Relaxed structures from a DFT study of rutile GeO2 (P42/mnm) with W on 4.17% of the Ge sites (1.5×10²¹ cm⁻³); periodic array of neutral dopants, at the undoped r2SCAN lattice

They can include metastable forms, forms that only their symmetry keeps from distorting, and reference structures, such as a clean host or a free molecule. Many lattices were held, and may come from another functional.

A doped cell (23 Ge, 48 O and 1 W atoms, net moment 0.1 μB), relaxed in r2SCAN on the undoped crystal's lattice:
72
Lattice="0 8.8233 0 -8.8233 0 0 4.4117 4.4117 8.6103" pbc="T T T"
Ge -4.412 0 0
W 0 0 0
O -3.046 1.336 0
O -7.446 1.378 0
O -1.336 3.046 0
O -5.751 3.073 0
Ge -4.412 4.412 0
Ge 0 4.412 0
O -7.488 5.777 0
O -3.073 5.751 0
O -1.378 7.446 0
O -5.777 7.488 0
O -5.269 0.861 1.433
Ge -2.207 2.207 1.446
O -7.962 3.554 1.433
O -3.553 3.553 1.424
O -5.271 5.271 1.424
O -0.861 5.269 1.433
Ge -6.617 6.617 1.446
O -3.554 7.962 1.433
O -0.87 0.87 1.541
Ge -6.589 2.234 1.454
Ge -2.234 6.589 1.454
O -7.953 7.953 1.541
Ge -4.412 4.412 2.848
O -5.749 3.074 2.872
O -1.353 3.077 2.879
Ge 0 4.412 2.875
O -3.074 5.749 2.872
O 1.353 5.746 2.879
O -5.746 7.47 2.879
O -1.364 7.459 2.876
Ge -4.412 8.823 2.875
Ge 0 8.823 2.942
O -3.077 10.176 2.879
O 1.364 10.188 2.876
Ge -2.206 2.206 4.305
Ge 2.206 2.206 4.305
O -3.552 3.552 4.266
O 0.859 3.553 4.305
O -5.272 5.272 4.266
O -0.859 5.271 4.305
Ge -2.206 6.618 4.305
Ge 2.206 6.618 4.305
O -3.553 7.964 4.305
O 0.86 7.963 4.344
O -5.271 9.682 4.305
O -0.86 9.683 4.344
O -5.776 3.047 5.734
O -1.335 3.059 5.731
Ge -4.412 4.412 5.669
Ge 0 4.412 5.735
O -3.047 5.776 5.734
O 1.335 5.765 5.731
O -5.765 7.489 5.731
O -1.337 7.486 5.738
Ge -4.412 8.823 5.735
O -3.059 10.158 5.731
O 1.338 10.161 5.738
Ge 0 8.823 5.763
O 3.541 5.282 7.069
O -3.541 12.365 7.069
O -0.857 5.273 7.177
Ge -2.178 6.646 7.156
Ge 2.205 6.618 7.164
O -3.551 7.966 7.177
O 0.859 7.964 7.186
O -0.859 9.682 7.186
O 3.551 9.681 7.177
Ge -2.205 11.028 7.164
Ge 2.178 11.001 7.156
O 0.857 12.374 7.177

A doped cell (23 Ge, 48 O and 1 W atoms, net moment 1.9 μB), relaxed in r2SCAN on the undoped crystal's lattice:
72
Lattice="0 8.8233 0 -8.8233 0 0 4.4117 4.4117 8.6103" pbc="T T T"
O -3.046 1.335 0.001
O -7.434 1.388 0.001
O -1.339 3.042 0.001
O -5.743 3.079 0.001
Ge -4.413 4.409 0.001
Ge -0.001 4.409 0.001
O -3.083 5.74 0.001
O -7.487 5.777 0.001
O -1.392 7.43 0.001
O -5.78 7.483 0.001
Ge -4.413 8.821 0.001
W -0.001 8.821 0.001
O -5.267 0.858 1.435
Ge -6.592 2.23 1.45
O -7.964 3.555 1.435
O -3.557 3.552 1.431
O -5.27 5.266 1.431
O -0.862 5.263 1.435
O -3.559 7.96 1.435
O -0.889 0.885 1.548
Ge -2.218 2.214 1.45
Ge -6.608 6.604 1.451
Ge -2.234 6.588 1.45
O -7.937 7.933 1.549
O -5.753 3.069 2.874
O -1.361 3.08 2.88
Ge -4.413 4.409 2.858
Ge -0.001 4.409 2.875
O -3.073 5.749 2.875
O 1.359 5.738 2.881
O -5.742 7.461 2.881
O -1.36 7.463 2.875
Ge -4.413 8.821 2.875
Ge -0.001 8.821 2.927
O -3.084 10.181 2.88
O 1.357 10.179 2.874
O -3.555 3.551 4.28
O 0.858 3.551 4.306
O -5.272 5.267 4.28
O -0.86 5.268 4.306
Ge -2.207 6.615 4.306
Ge 2.205 6.615 4.306
O -3.554 7.962 4.306
O 0.857 7.963 4.332
O -5.272 9.68 4.306
O -0.859 9.679 4.332
Ge -2.207 11.027 4.306
Ge 2.204 11.027 4.306
O -1.33 3.05 5.731
O -5.771 3.051 5.737
Ge -4.413 4.409 5.685
Ge -0.001 4.409 5.737
O -3.055 5.768 5.737
O 1.328 5.77 5.731
O -5.773 7.492 5.731
O -1.341 7.481 5.738
Ge -4.413 8.821 5.737
O -3.053 10.151 5.731
O 1.339 10.161 5.738
Ge -0.001 8.821 5.754
O 3.522 5.297 7.063
O -3.525 12.346 7.063
O -0.855 5.27 7.177
Ge -2.18 6.642 7.162
Ge 2.194 6.626 7.161
O -3.552 7.967 7.177
O 0.856 7.964 7.181
O -0.858 9.678 7.181
O 3.55 9.676 7.177
Ge -2.196 11.016 7.162
Ge 2.177 11 7.162
O 0.853 12.372 7.177
